crystal, symmetry, case, theory, remark, result, measured
CoZnO2, Cm, -1.5% (001) biaxial strain, DFT-PBEsol, -, DOS near E_F (about ±0.4 eV) 0.366 states/eV per atom; maximum site-projected spin moment 2.244 μ_B; strain energy 3.694 meV atom⁻¹; avg. in-plane stress (+ = tension) -3.271 GPa, -
rhombohedral antimony(III) iodide, R-3, "under biaxial strain of +1% in the (0001) plane, other dimensions fixed", PET-OMat-S+D3(BJ) (machine-learned potential), -, strain energy 0.785 meV atom⁻¹; avg. in-plane stress (+ = tension) 0.287 GPa, -
CdCuO2, P3m1, -, PET-OMat-S (machine-learned potential), -, lowest zone-center optical phonon frequency (negative if imaginary) -110.6 1/cm, -
Pb5OS4, I4/mmm, -, DFT (LDA), -, formation enthalpy -0.63 eV atom⁻¹, -
MoSSe, Cm, -, GFN1-xTB (tight binding), doubtful: it relaxed to a cell whose proportions differ from the given one's by over 8%, V/N 19.0 Å^3/atom, -
ordered MoSe1.25S0.75, Cm, -, DFT (LDA), -, V/N 18.7 Å^3/atom, -
SiC, P-6m2, +1% uniaxial strain along [1-100], rev-vdW-DF2, -, effective mass of electrons 0.38 m_0, "unstrained SiC (alpha, wurtzite, P63mc): electron mass 0.6 m_e (300 K)"
Al8AsPSb6, Amm2, -, PET-OMat-S (machine-learned potential), -, V/N 28.0 Å^3/atom, -
CsICl2 (cesium dichloroiodate), R-3m, under +3% shear between [0001] and [1-100], PBE+D3, without LO-TO splitting, top zone-centre optical mode 248 1/cm, -
SnCuO2, P4/nmm, -, PBE+D3(BJ), -, density ρ 6.177 g/cm³; mean nearest-neighbour distance 2.024 angstrom; lattice constant a 3.826 angstrom; average distance from the Cu site to its 4 nearest neighbors 1.953 angstrom, -
ordered Ge1.5Si1.5N4, R3, -, DFT-PBEsol, doubtful, m_h* (harmonic average over directions) 1.482 m_0, -
AlGaZnO4, R3m, -, DFT-PBEsol, doubtful, m_h* (harmonic average over directions) 1.189 m_0, -
ReSSe, -, 2D sheet, SevenNet-0 (machine-learned potential), -, lowest zone-center optical phonon frequency (negative if imaginary) 145.9 1/cm, -
Ge7C, Amm2, -, PW91, -, V/N 20.8 Å^3/atom, -
rock-salt stannous sulfide, Fm-3m, -, AM05, -, polycrystalline longitudinal elastic wave velocity v_l 4.460 km s⁻¹; shear sound speed (polycrystalline) 2.522 km s⁻¹; Θ_D (elastic) 290.7 K, "SnS (Pnma): longitudinal speed of sound 3715 m/s (ultrasonic pulse echo), transverse speed of sound 1701 m/s (ultrasonic pulse echo); SnS (phase not stated): Debye temperature 270 K (80 K)"
ordered InTe0.75S0.25, Cmmm, +0.8% (001) biaxial strain, DFT-PBE, -, V/N 32.6 Å^3/atom, -
ordered MgS0.5Se0.5, Cm, -, DFT-PBEsol, -, V/N 24.3 Å^3/atom, -
MnCoB2, Pmn21, -, SevenNet-l3i5 (machine-learned potential), -, lowest zone-center optical phonon frequency (negative if imaginary) 173.4 1/cm, -
IrCo5, Amm2, at 1.5 GPa, DFT-PBE, -, V/N 11.5 Å^3/atom, -
wurtzite Si0.5Ge0.5, -, +2% [1-100] uniaxial strain, DFT-PBE, -, V/N 22.2 Å^3/atom, -
PbSn3S4, R-3m, at 4.5 gigapascals, DFT (LDA), -, V/N 22.2 Å^3/atom, -
GeSn5, P3m1, -, DFT (LDA), -, calculated bandgap energy 0.00 eV, -
ordered Ge0.75Si0.25, P-4m2, "under uniaxial strain of +2% in the [001] direction, other dimensions fixed", rev-vdW-DF2, -, strain energy 3.254 meV atom⁻¹; uniaxial stress (tension positive) 2.245 GPa, -
B2 VRu, -, +2% (001) biaxial strain, DFT-r2SCAN, -, V/N 13.6 Å^3/atom, unstrained VRu (Pm-3m): volume 13.50 Å³/atom (diffraction)
LuTaO4 (lutetium orthotantalate), Cmmm, -, optB88-vdW, -, calculated bandgap energy 2.54 eV, -
RhCoAl2, P4/mmm, -, DFT-r2SCAN, -, DOS near E_F (about ±0.2 eV) 0.252 states/eV per atom; mean magnitude of the group velocity on the Fermi surface 4.992 10⁵ m/s; spin polarization ratio near the Fermi energy 48.48 %; maximum site-projected spin moment 0.587 μ_B, -
FePd3Cu3Al, P-4m2, +0.8% (001) biaxial strain, DFT-PBEsol, -, DOS near E_F (about ±0.2 eV) 0.626 states/eV per atom; spin polarization ratio near the Fermi energy -62.28 %; maximum site-projected spin moment 3.090 μ_B; strain energy 1.097 meV atom⁻¹; avg. in-plane stress (+ = tension) 1.555 GPa, -
WSSe, -, "2D sheet, uniaxial strain ε_xx = +2%, x ∥ shortest lattice vector", vdW-DF-C09, -, ionization potential 5.55 eV, -
InGa2Bi3, P3m1, -, PET-OMAD-S (machine-learned potential), without LO-TO splitting, top zone-centre optical mode 170 1/cm, -
diamond-cubic Ge, Fd-3m, -, DFT-PBEsol, -, V/N 23.5 Å^3/atom, volume 22.63 Å³/atom (diffraction)
InAlPSb, R3m, +3% (0001) biaxial strain, DFT (LDA), -, V/N 27.6 Å^3/atom, -
InAl5Sb6, C222, -, HSE06@PBE, -, calculated bandgap energy 1.66 eV, -